First-principles data

Within MS2, PrRu4P12 [Im-3] is found to have a volume per atom of 15 Å³/atom. Within r²SCANh, La4310 (La4Ni3O10) [Cmce] is found to have a volume per atom of 12 Å³/atom. Measurements on it find a volume of 12.16 Å³/atom (diffraction). orthorhombic barium iodide was studied in vdW-DF2, where its volume per atom equals 46 Å³/atom. In experiments on BaI2 (Pnma), the volume is 42.18 Å³/atom (diffraction). Within B3LYP, osmium digermanide (OsGe2) [C2/m] is found to have a volume per atom of 16 Å³/atom. rock-salt lithium bromide [Fm-3m] was studied in rVV10, where its volume per atom equals 21 Å³/atom. Measurements on it find a volume of 20.81 Å³/atom (diffraction). cobalt monoboride (CoB) [Pnma] was studied in revTPSS, where its volume per atom equals 8 Å³/atom. As measured, CoB (Pnma) has a volume of 7.86 Å³/atom (diffraction). Within GGA-PBEsol, K3CdB5O10 [P2_1/c] (remark: it relaxed far from the starting structure) is found to have a volume per atom of 14 Å³/atom. When K3CdB5O10 (P21/c) is measured, the volume is 13.75 Å³/atom (296 K, diffraction). Within MS2, cesium bismuth telluride (CsBi4Te6) [C2/m] is found to have a volume per atom of 37 Å³/atom. When CsBi4Te6 (C2/m) is measured, the volume is 36.49 Å³/atom (293 K, diffraction). cesium arsenide (Cs3As) [P6_3cm] was studied in PBE+D3, where its volume per atom equals 47 Å³/atom. Experimentally, it has a volume of 46.77 Å³/atom (293 K, diffraction). Within OFR2, palladium thiophosphate (Pd3P2S8) [P-3m1] is found to have a volume per atom of 23 Å³/atom. In experiments on it, the volume is 22.54 Å³/atom (diffraction). Within vdW-DF2, SmPd2Al3 [P6/mmm] is found to have a volume per atom of 19 Å³/atom. In experiments on it, the volume is 17.76 Å³/atom (diffraction). Within AFQMC, barium magnesium fluoride (BaMgF4) [Cmc2_1] (on the r2SCAN structure) (remark: in a supercell of 12 atoms, carried to the infinite crystal by the RPA) is found to have a volume per atom of 14 Å³/atom. In the lab, BaMgF4 (Cmc21) shows a volume of 14.43 Å³/atom (10 K, diffraction). Within PBE+U, calcite-type iron borate is found to have a volume per atom of 9 Å³/atom. Experiment gives it a volume of 8.95 Å³/atom (diffraction). Within rev-vdW-DF2, rock-salt rubidium fluoride is found to have a volume per atom of 22 Å³/atom. Measurements on RbF (Fm-3m) find a volume of 22.43 Å³/atom (diffraction). Within PET-OMat (a learned potential that was trained on PBE), at its own relaxed structure and not DFT's, B2 TmAu is found to have a volume per atom of 22 Å³/atom. When TmAu (Pm-3m) is measured, the volume is 21.80 Å³/atom (diffraction). Within SCAN, argyrodite Ag8GeS6 (remark: it relaxed far from the starting structure) is found to have a volume per atom of 20 Å³/atom. Experimentally, it has a volume of 19.99 Å³/atom (diffraction). Within rev-vdW-DF2, Tb4GaSbS9 [Aea2] is found to have a volume per atom of 22 Å³/atom. Measurements on it find a volume of 21.94 Å³/atom (293 K, diffraction). Within rVV10, L21 Ru2TiGe is found to have a volume per atom of 14 Å³/atom. B2 ScRh [Pm-3m] was studied in r²SCAN+D3, where its volume per atom equals 16 Å³/atom. Measurements on it find a volume of 16.45 Å³/atom (diffraction). AgPd(IO3)3 [P-1] was studied in r²SCAN0, where its volume per atom equals 16 Å³/atom. In the lab, AgPd(IO3)3 (P-1) shows a volume of 15.61 Å³/atom (173 K, diffraction). spinel ZnCr2Se4 was studied in r²SCAN-L, where its volume per atom equals 21 Å³/atom. defect pyrochlore silver antimonate was studied in HSEsol, where its volume per atom equals 13 Å³/atom. Experimentally, it has a volume of 13.44 Å³/atom (298 K, diffraction). Within vdW-DF3-opt2, alpha-CdSO4 [Pmn21] is found to have a volume per atom of 12 Å³/atom. Experiment gives CdSO4 (Pmn21) a volume of 12.12 Å³/atom (diffraction). Nb2C [Pnma] was studied in r²SCAN0, where its volume per atom equals 14 Å³/atom. Within r²SCAN+D4, diamond cubic silicon [Fd-3m] is found to have a volume per atom of 20 Å³/atom. Experimentally, it has a volume of 20.02 Å³/atom (300 K, diffraction). CoPt3 [Pm-3m] was studied in LDA, where its volume per atom equals 14 Å³/atom. In the lab, it shows a volume of 14.06 Å³/atom (diffraction). double perovskite cesium sodium bismuth chloride was studied in vdW-DF3-opt2, where its volume per atom equals 31 Å³/atom. As measured, it has a volume of 31.87 Å³/atom (298 K, diffraction). Within r²SCAN, D023 zirconium trialuminide is found to have a volume per atom of 17 Å³/atom. Experimentally, it has a volume of 17.26 Å³/atom (diffraction). Within HSE, V2GeC [P63/mmc] is found to have a volume per atom of 11 Å³/atom. Within GGA-PBE, beta-gallium(III) selenide [Cc] is found to have a volume per atom of 26 Å³/atom. In experiments on it, the volume is 24.56 Å³/atom (diffraction). xenotime-type lutetium phosphate was studied in B3LYP, where its volume per atom equals 12 Å³/atom. Experimentally, it has a volume of 11.44 Å³/atom (298 K, diffraction). B3 beryllium sulfide was studied in GGA-PBE, where its volume per atom equals 15 Å³/atom.